Simulation summary

Compound & Space group & System & Theory & Computed VBM–CBM gap [eV] & measured \\
\hline
alpha-LiMgP & - & +1% uniaxial strain along [110], other dimensions held & HSE06@PBE & 2.18 & unstrained LiMgP (cubic MgAgAs type (C1b, half-Heusler), F-43m): band gap = 2.3 eV (powder, 300 K, UV-Vis diffuse reflectance) \\
tetragonal Cs2Sn2Cl3Br3 & P-4m2, #115 & - & HSE06@PBE & 1.44 & CsSnCl1.5Br1.5 (alloy, Pm-3m): band gap = 2.26 eV (diffuse reflectance) \\
rhombohedral Hf3Si3N8 & R3, #146 & - & PBE0@PBE & 4.77 & - \\
hexagonal Pt2Ge & P63/mmc, #194 & - & DFT (PBE) & 0.00 & - \\
α-BeSO4 & - & - & GW (G0W0 from PBE) & 10.33 & - \\
GeTe & - & sheet & HSE06@PBE & 1.20 & - \\
orthorhombic Zn3Se2S & Imm2, #44 & - & r2SCAN meta-GGA & 1.91 & - \\
ilmenite-type ZnGeO3 & R-3 & - & DFT (PBE) & 2.09 & - \\
Pb2GeSe3 & P-3m1 & +1.2% shear strain between [0001] and [1-100] & r2SCAN meta-GGA & 0.22 & - \\
PbB2SnO6 & R-3 & - & DFT (PBE) & 2.96 & - \\
CdHgSSe & R3m & - & HSE06 hybrid DFT & 0.73 & - \\
cubic BeTe & F-43m, #216 & - & HSE06 hybrid DFT & 2.71 & band gap = 2.8 eV \\